1. PtNi3Ge4 in R3, No. 146: MACE-MPA-0 (machine-learned potential) lowest optical phonon frequency at Γ (imaginary shown as negative) 60.58 cm-1
2. CaZnO2 in C2/m, No. 12: rigid-ion Morse (force field) lowest optical phonon frequency at Γ (imaginary shown as negative) -80.18 cm-1
3. trigonal antimony triiodide, at 8 GPa: PBE+D3(BJ) lowest optical phonon frequency at Γ (imaginary shown as negative) 47.15 cm-1, ε∞ (isotropic average) 12.66, orientationally averaged refractive index in the long-wavelength limit 3.559; vs measured: SbI3 (R-3) at ambient pressure: electronic permittivity = 5.3 (in the basal plane), refractive index = 2.78 (at 589 nm, 298 K)
4. HfO2 in P42/mnm, on the lattice of TiO2: DFT-r2SCAN lowest optical phonon frequency at Γ (imaginary shown as negative) -217.9 cm-1
5. vanadium disulfide, 2D slab, in-plane εxx = εyy = +3%: DFT-r2SCAN lowest optical phonon frequency at Γ (imaginary shown as negative) 189.6 cm-1
6. ThAu2Al2 in P4/nmm, No. 129, (110) in-plane biaxial strain of +0.75%: DFT-r2SCAN lowest optical phonon frequency at Γ (imaginary shown as negative) 56.48 cm-1
7. CdZnSSe in P3m1, -2.4% uniaxial strain along [0001]: DFT-PBEsol lowest optical phonon frequency at Γ (imaginary shown as negative) 38.52 cm-1
8. LaH2F in P6/mmm, -1% uniaxial strain along [11-20]: DFT-PBEsol lowest optical phonon frequency at Γ (imaginary shown as negative) 39.87 cm-1, ε∞ (isotropic average) 3.988
9. GeSb2S2Te2 in Imm2: PET-OMat-S (machine-learned potential) lowest optical phonon frequency at Γ (imaginary shown as negative) -115.3 cm-1
10. GeTiO4 in Cmmm, No. 65, cell parameters taken from GeSiO4: DFT-PBE lowest optical phonon frequency at Γ (imaginary shown as negative) -103.0 cm-1, ε∞ (isotropic average) 5.577, orientationally averaged refractive index in the long-wavelength limit 2.361
11. AlB2 in P6/mmm, -1.5% biaxial strain in the (0001) plane: MACE-MPA-0 (machine-learned potential) lowest optical phonon frequency at Γ (imaginary shown as negative) 234.5 cm-1
12. manganese diboride in P6/mmm, No. 191, (11-20) in-plane biaxial strain of -1.2%: DFT-PBE (remark: not the ground state) lowest optical phonon frequency at Γ (imaginary shown as negative) 379.1 cm-1
13. cubic aluminum phosphide, uniaxially strained by +3.6% along [110], zero transverse strain: PET-OMat-S+D3(BJ) (machine-learned potential) lowest optical phonon frequency at Γ (imaginary shown as negative) 418.3 cm-1
14. SrGe6N8 in Imm2: MACE-MPA-0 (machine-learned potential) lowest optical phonon frequency at Γ (imaginary shown as negative) 42.70 cm-1
15. hafnium titanate in Pmc21, No. 26, (100) in-plane biaxial strain of +1.5%: DFT-r2SCAN lowest optical phonon frequency at Γ (imaginary shown as negative) 37.75 cm-1, ε∞ (isotropic average) 3.428, orientationally averaged refractive index in the long-wavelength limit 1.851; vs measured: HfTiO4 (orthorhombic, Pbcn): refractive index = 2.08 (film, at 550 nm, as deposited, XPS Hf:Ti 0.48:0.52)
16. CuSe2NbO7 in Cmcm, No. 63: MACE-MPA-0+D3(BJ) (machine-learned potential) lowest optical phonon frequency at Γ (imaginary shown as negative) -128.4 cm-1